- (100)-oriented NiPdGeSi surface (Pmn2$_{1}$, No. 31), d$_{slab}$ = 5.2 Å: rSCAN (remark: doubtful: it includes the strain energy of another functional's geometry) surface energy σ 1.35 J/m2
- (101)-oriented titanium diantimonide surface (I4/mcm, No. 140), d$_{slab}$ = 8.7 Å: r²SCAN (remark: doubtful: it includes the strain energy of another functional's geometry) surface energy σ 0.92 J/m2
- BiCs$_{3}$SbBr$_{9}$ (P3m1, No. 156): r²SCAN (remark: doubtful: it includes the strain energy of another functional's geometry) ΔH$_{f}$ -1.51 eV per atom
- anhydrite (calcium sulfate) (Cmcm, No. 63), (001) surface plane, d$_{slab}$ = 3.5 Å: HSE06 calculated bandgap energy 6.43 eV
- (100)-oriented indium surface (I4/mmm, No. 139), d$_{slab}$ = 5.0 Å: LDA (remark: doubtful: it includes the strain energy of another functional's geometry) surface energy σ 0.63 J/m2 [observed: In (I4/mmm): mean surface energy 0.63 J/m² (generally measured just below melting point)]
- AuInSb$_{2}$ (R3m, No. 160), Mg$_{In}$ center, 1 out of 7: LDA DOS within ~0.4 eV of E$_{F}$ 0.656 states/eV per atom
- GaIn$_{2}$ScO$_{6}$ (R3, No. 146): SevenNet-l3i5 (machine-learned potential) shear modulus (VRH average) 65.08 GPa, Young's modulus E in the Hill approximation 172.8 GPa, elastic stiffness coefficient c$_{11}$ 279.3 GPa, elastic stiffness coefficient c$_{12}$ 148.0 GPa, elastic stiffness coefficient c$_{13}$ 109.7 GPa, elastic stiffness coefficient c$_{33}$ 227.7 GPa
- Sb$_{2}$SeTe$_{2}$ (R3m, No. 160), atomically thin sheet, N = 2 layers: r²SCAN+D4 calculated bandgap energy 0.50 eV [observed: bulk Sb2SeTe2 (alloy, R-3m): band gap 0.38 eV (4.2 K, infrared transmission)]
- (001)-oriented germanium-III surface, H-terminated 7.2 Å slab: GGA-PBEsol (remark: doubtful: it includes the strain energy of another functional's geometry) surface formation energy with respect to the bulk and H$_{2}$ molecules 0.480 J/m2
- dhcp Co (P63/mmc), Fe substituting for Co (site 2 of 2), 6.25% Fe: GGA-PBE lattice parameter a 2.491 Å, cell parameter along the c axis 8.099 Å, ⟨d$_{NN}$⟩ (dopant site, 12-fold coordination) 2.500 Å, change in cell volume per atom 0.379 %
- (100)-oriented Te$_{5}$Se surface (C2, No. 5), d$_{slab}$ = 11.8 Å: LDA CBM depth below vacuum 4.68 eV
- Zn$_{5}$MgO$_{6}$ (P-4m2, No. 115): GGA-PBE volume per atom 15.1 Å3/atom
- tantalum carbide (P6$_{3}$mc, No. 186), neutral V$_{Ta}$ center (site 2 of 3), Ta-rich limit, 36-atom supercell: GGA-PBEsol defect formation energy 4.68 eV
- 2H-tungsten ditelluride (P6$_{3}$/mmc, No. 194), atomically thin sheet, N = 4 layers: HSE06@PBE (remark: doubtful: the step to a band edge, which was taken from another method's bands, may not hold here) calculated bandgap energy 1.31 eV [observed: WTe2 (1T'): band gap 0.06 eV (monolayer, film, epitaxial, approximate, spin-orbit gap, STS and ARPES)]
- Ni3S4 (I41/amd), Co substituting for Ni (6-fold site), 1 in 12: PET-OMat-S (machine-learned potential) substitution energy E$_{sub}$ -0.37 eV
- (10-10)-oriented D019 Co$_{3}$Nb surface, d$_{slab}$ = 9.0 Å: GGA-PBE vacuum work function 4.22 eV